At the B3LYP level, wurtzite GaSb in P63mc shows a calculated band gap of 1.16 eV. In the lab, GaSb (P63mc) shows a band gap of 0.84 eV (nanostructure, monochromated valence EELS onset).
According to PBEsol, Sn₄Se₅S₃ in Cm, #8 ((010) in-plane biaxial strain of +1%) has a ΔE vs. the undeformed cell of 1.179 meV/atom and an average in-plane stress (tensile positive) of 0.775 GPa.
At the r²SCAN level, Li₆CS in P6̄m2, #187 (+3% equibiaxial strain in (0001), other strain components zero) shows a calculated band gap of 0.00 eV.
According to PET-OMAD-S (machine-learned potential), Cd₂SSe in Cm, #8 (Cm site ordering, fraction of unlike pairs = 50%) has a volume per atom of 26.4 A^3/atom.